Simulation summary

At the HSE06 level, xenotime yttrium(III) phosphate (I4_1/amd) shows a computed energy gap of 7.8 eV. When it is measured, the optical gap is 8.55 eV (powder, 7 K, exciton peak in VUV luminescence excitation spectrum).
According to HSEsol, cubic double perovskite barium yttrium tantalate has a volume per atom of 15 A^3/atom.
According to r2SCAN0, α-Bi2O5Se (Aem2) has a computed energy gap of 5.3 eV.
According to optB86b-vdW, B20 FeGe (P213) has a volume per atom of 12 A^3/atom. When it is measured, the volume is 12.89 Å³/atom (diffraction).
At the optB88-vdW level, thiospinel V2CuS4 shows a volume per atom of 17 A^3/atom.
According to B3LYP, Ba2CoWO6 (Fm-3m) has a computed energy gap of 3.2 eV. In the lab, it shows an optical gap of 2.6 eV (single crystal, surface photovoltage at room temperature).
At the revPBE+D3 level, wurtzite gallium mononitride (P6_3mc) shows an elastic tensor component C33 of 368 GPa, an elastic tensor component C44 of 88.3 GPa and an elastic tensor component C66 of 104 GPa. As measured, it has a C33 of 398 GPa (single crystal, 300 K), a C44 of 105 GPa (wurtzite, single crystal, bulk) and a C66 of 122 GPa (wurtzite, Brillouin scattering).
According to HSE06, hcp scandium has an elastic tensor component C33 of 141 GPa, an elastic tensor component C44 of 40.1 GPa and an elastic tensor component C66 of 34.4 GPa. In the lab, it shows a C33 of 106.2 GPa (single crystal, 300 K), a C44 of 27.5 GPa (single crystal, 300 K) and a C66 of 26.8 GPa (hcp, single crystal, 298 K).
At the rev-vdW-DF2 level, YbTe (Fm-3m) (remark: without LO-TO splitting) shows a highest optical phonon frequency at Γ of 120 cm-1. In experiments on it, the zone-centre TO phonon is 98 cm⁻¹ (IR).
According to r2SCAN+D4, orthorhombic cesium mercury sulfide (Cs2Hg3S4) (Ibam) has a lattice constant a of 6.294 Å, a unit cell dimension b of 11.697 Å and a cell length c of 14.459 Å. In the lab, it shows a = 6.278, b = 11.601, c = 14.431 Å (293 K, diffraction, on the paper's own axes).
According to r2SCAN+D4, Ba(N3)2 (P21/m) has a static relative permittivity of 7. Experimentally, Ba(N3)2 (P21/m) has a static permittivity of 7.7.
According to PBEsol, C15 V2Hf has a bulk modulus K of 156 GPa. Experiment gives it a bulk modulus of 117 GPa (sound velocity).
At the r2SCAN0 level, rock-salt baria (Fm-3m) shows a static relative permittivity of 44. Measurements on BaO (Fm-3m) find a static permittivity of 34 (298 K).
At the PBE0 level, PdTe2 (P-3m1) shows a computed energy gap of 0.0 eV. In the lab, it shows a band gap of 0 eV (C6, a metal, no gap).
According to r2SCAN+D3, K2NiF4-type distrontium titanate has a static relative permittivity of 51. As measured, Sr2TiO4 (I4/mmm) has a static permittivity of 37.4 (Ruddlesden-Popper n=1, ceramic, 300 K, dielectric measurement).
According to LDA, O'3-sodium nickel dioxide has a spin magnetic moment of Ni of 0.60 μB. Measurements on NaNiO2 (C2/m) find an ordered moment of 1 μB (monoclinic Jahn-Teller distorted layered structure, powder, for Ni, neutron diffraction).